Calculated properties

crystal, symmetry, system, experiment, theory, remark, calculated band gap [eV]
Mg₂NaAlSe₄, "I-42m, #121", -, -, HSE06 hybrid DFT, -, 3.56
LuI₃O₉, "P2₁/c, #14", -, -, revPBE0, -, 5.37
Pb₂Hg₃ZnS₆, "P3m1, #156", -, -, B1WC, -, 1.47
C₂₈H₂₀N₂O₄, "C2/c, #15", pressurized to 3 GPa, -, r2SCAN+rVV10, -, 0.85
thortveitite-type Sc₂Si₂O₇, -, -, -, DFT-LDA, -, 4.31
BaLaFeSnO₆, "Pc, #7", lattice fixed to that of SrLaFeSnO₆, -, r2SCAN meta-GGA, -, 1.44
Sn₇Ge₅Pb₂, "Cm, #8", -, -, AM05, -, 0.00
Pt₂Al₃, "P6₃/mmc, #194", -, -, M06-SX, -, 0.00
ramsdellite TiO2, Pnma, -2.4% uniaxial strain along [001], "unstrained TiO2 (anatase, I41/amd): band gap 3.2 eV", SCAN0, -, 5.21
AgNi₂IO₆, "R3, #146", "+2% biaxial strain in (0001), no Poisson relaxation", -, HSE06 hybrid DFT, not the ground state, 2.10
CuC2N3, Cmcm, +3.6% shear strain between [001] and [100], -, r2SCAN+D3(BJ), -, 2.32
CuHg2AlSe4, Cm, +1% uniaxial strain along [001], -, SG4, -, 0.00
RuPd2NiSi4, Pm, +1% uniaxial strain along [010], -, r2SCAN+rVV10, -, 0.00
orpiment (As₂S₃), -, -2% isotropic strain within the (010) plane, "unstrained As2S3 (monoclinic, P21/c): band gap 2.5 eV", HSE06+D3(BJ), -, 2.67
TaTi₂Mo₃, "I4/mmm, #139", -, -, DFT (PBEsol), -, 0.00
Fe₃AlInSi₃, "P-1, #2", +2% isotropic strain within the (001) plane, -, r2SCAN meta-GGA, -, 0.27
Pd4Ag5, C2/m, -, -, HSEsol, -, 0.00
Ge₂BiSb₃Te₈, "Pm, #6", -, -, r2SCAN+rVV10, -, 0.32
chalcopyrite AgGaSe₂, -, [110]–[001] shear strain: +2.25%, "unstrained AgGaSe2 (I-42d): band gap 1.8 eV (powder, optical band gap)", DFT-LDA, -, 0.24
InMnVF6, P-31c, -, -, DFT (PBEsol), -, 0.00
TiMoSe₂Te₂, "P3m1, #156", "+2.4% biaxial strain in (0001), no Poisson relaxation", -, r2SCAN meta-GGA, -, 0.00
C₆H₁₂N₃OP, "R3m, #160", pressurized to 4 GPa, -, HSE12s, -, 5.65
WTiSi₂C₄, "P3m1, #156", "P3m1 chemical order, 10% hetero-pairs", -, DFT-LDA, -, 0.00
C₂I₄O₂Pt₂, "C2/c, #15", pressurized to 6 GPa, -, optB88-vdW, -, 1.26
CdWN₂, "P6₃/mmc, #194", -, -, HSE06 hybrid DFT, -, 0.00
Ti2NbCu6Al3, P4/mmm, -1.5% biaxial strain in the (001) plane, -, HSE06 hybrid DFT, -, 0.00
HfCuIn, "P-62m, #189", -, -, r2SCAN meta-GGA, -, 0.00
Ag₂CoAl₃, "P4/mmm, #123", -, -, WC, -, 0.00
K4CdAs2, R-3m, -, -, evGW@r2SCAN, -, 1.90
Br, "Immm, #71", -, -, r2SCAN+rVV10, -, 0.00
Ga₂SeSTe, "Cc, #9", [010]–[001] shear strain: +1.5%, -, HSE06 hybrid DFT, -, 2.76
Li₂AgAsSeS₃, "Cm, #8", "+2.4% biaxial strain in (100), no Poisson relaxation", -, HSE06 hybrid DFT, -, 2.45